First-principles data

## Sr2Br3Cl [C2/m]
r²SCAN+rVV10 results
nearest-neighbour Sr–Cl distance: 2.95 Å
nearest-neighbour Sr–Br distance: 3.05 Å

## Bi6PtRh [#12]
r²SCAN+rVV10 results
formation energy from the elements: -0.16 eV per atom

## Ga2Pd2Sm [#139]
DFT-r2SCAN results
volume: 18.6 Å3/atom
measured: volume = 18.52 Å³/atom (298 K, diffraction)

## CoLa2Si2 [#12]
DFT-r2SCAN results
largest spin magnetic moment in an atom-centered sphere: 1.38 μB

## GaAuV2 [#123]
DFT-r2SCAN results
ε2^inter(0.5 eV): 37
ε2^inter(0.75 eV): 24
ε2^inter(1 eV): 17
ε2^inter(1.25 eV): 20
ε2^inter(1.5 eV): 19
ε2^inter(2 eV): 18

## IrYCa2O6 [#14]
DFT-r2SCAN results
density of states at the Fermi level: 0.28 per eV per atom

## CoLuKO3 [#63]
DFT-HSE06 results
maximum absolute local magnetic moment on Co (atomic-sphere integration): 2.39 μB

## Pd6ScTe [#123]
DFT-r2SCAN results
remark: metallic, and in good metals electrons carry most of the heat
bulk-to-shear modulus ratio: 3.00
longitudinal wave speed cL: 4.56 km s⁻¹
transverse sound velocity: 2.19 km s⁻¹
average acoustic velocity: 2.46 km s⁻¹
Debye characteristic temperature: 290 K
minimum lattice thermal conductivity κ_min: 0.78 W/m-K

## MgY6Se8 [#225]
r²SCAN+rVV10 results
average interband ε₂ between 800 and 2500 nm: 1.4

## ZnAg2Pd5 [#139]
DFT-r2SCAN results
ε2^inter(3 eV): 9.1
ε2^inter(5 eV): 4.8

## Fe5NbZr4 [#123]
DFT-r2SCAN results
single-crystal elastic constant C11: 267 GPa
single-crystal elastic constant C12: 77.4 GPa
single-crystal elastic constant C13: 80.5 GPa
single-crystal elastic constant C33: 260 GPa
single-crystal elastic constant C44: 37.3 GPa
single-crystal elastic constant C66: 40.4 GPa

## Al3PdNi2Y3 [#189]
DFT-r2SCAN results
K0: 99 GPa